Simulation summary

* delta-TiN, biaxial ε_∥ = -1.5%, (001) plane: GFN1-xTB (tight binding) energy relative to the unstrained cell 4.784 meV/atom, mean in-plane stress, positive in tension -6.258 GPa
* LiNiO₂ (space group C2/m, monoclinic): WC (remark: doubtful: it includes the strain energy of another functional's geometry) energy relative to the R-3m structure -4.96 meV/atom
* CrMn₂Si (space group Fm-3m, cubic): r²SCAN density of states within about 0.2 eV of the Fermi level 0.593 states/eV per atom, mean Fermi velocity 2.440 10⁵ m/s
* Sn2CTe6 (space group C222): PBEsol volume 41.9 Å³/atom
* Ru4GeSi (space group P-6m2): PBE (remark: doubtful) volume 13.8 Å³/atom
* CdMnSSe (space group Cm), +2.4% shear strain between [010] and [001]: PBEsol mean distance to the nearest neighbour 2.423 Å, shortest distance from Cd to its first shell of neighbours 2.520 Å, longest distance from Cd to its first shell of neighbours 2.636 Å
* Pt2Mo-type VNi₂ (space group Immm, orthorhombic), uniaxial [100] strain of +1%: r²SCAN volume 11.1 Å³/atom [experimental value: unstrained VNi2 (Immm): volume = 11.57 Å³/atom (diffraction)]
* Al₃P₂As (space group Imm2, orthorhombic), uniaxial [001] strain of +2%: r²SCAN calculated smallest direct gap 1.927 eV
* GeSiN2O (space group Cm), +3% uniaxial strain along [010]: PBE volume 13.3 Å³/atom
* Ge₃SiC₂ (space group P3m1, trigonal), under 0.5 GPa pressure: r²SCAN lattice constant a 3.048 Å, lattice constant c 11.52 Å, density 4.835 g/cm³, mean distance to the nearest neighbour 1.977 Å
* Ba₂ZrTiO₆ (space group Fm-3m, cubic), biaxial ε_∥ = -1%, (001) plane: PET-OMat-S (machine-learned potential) volume 13.9 Å³/atom
* FeNi2ZnAl2 (space group Pm): PET-OMat-S (machine-learned potential) formation energy -0.40 eV/atom